First-principles data

formula, symmetry, case, functional, result, experiment
YbI2, Pnma, keeping the EuI2 lattice, DFT (PBEsol), average distance from the Yb site to its 7 nearest neighbors 3.241 Å, -
wurtzite LiBr, P63mc, -, DFT (PBEsol), lowest zone-center optical phonon frequency (negative if imaginary) 43.12 cm-1; average ε∞ 2.845; isotropically averaged refractive index n(λ → ∞) 1.687; linear birefringence (e-ray index minus o-ray index) 0.013, LiBr (Fm-3m): refractive index = 1.784 (at 589.3 nm); LiBr (phase not stated): electronic permittivity = 3.17 (4 K)
RuNiPtIn, F-43m, -, DFT (PBEsol), density 13.25 g/cc; average nearest-neighbor distance 2.674 Å; lattice parameter along the a axis 6.175 Å; average distance from the In site to its 8 nearest neighbors 2.674 Å, -
C4H8N10O8, P-1, -, SevenNet-0+D3(BJ) (machine-learned potential), enthalpy of formation -0.22 eV atom⁻¹, -
BaAu3Ni2, P6/mmm, -, PBEsol+SOC, computed energy band gap 0.00 eV, -
CsAuSe2, P4/mbm, 0.5 GPa, AK13, computed minimum vertical band gap 1.871 eV, -
ZrRuCoIn, F-43m, -, MACE-MPA-0 (machine-learned potential), lowest zone-center optical phonon frequency (negative if imaginary) 178.0 cm-1, -
HfV3O6, R-3, -, PET-OMat-S (machine-learned potential), lowest zone-center optical phonon frequency (negative if imaginary) 108.7 cm-1, -
LiVSe2, R3m, -, DFT (PBEsol), Debye characteristic temperature from elastic data 386.4 K, -
ordered Hf0.5Zr0.5CoB3, C2/m, -, DFT (PBEsol), mean density of states in a window of roughly ±0.4 eV centred on EF 0.259 states/eV per atom, -
Mg4Rh2IrAu, R-3m, -, MS2, computed energy band gap 0.00 eV, -
Sr3Al2O6, I4/mmm, -2.4% biaxial strain in the (100) plane, DFT (PBEsol), directionally averaged hole effective mass (harmonic mean) 1.061 m_0; strain energy Es 9.356 meV/atom; ⟨σ∥⟩ (tension positive) -5.037 GPa, -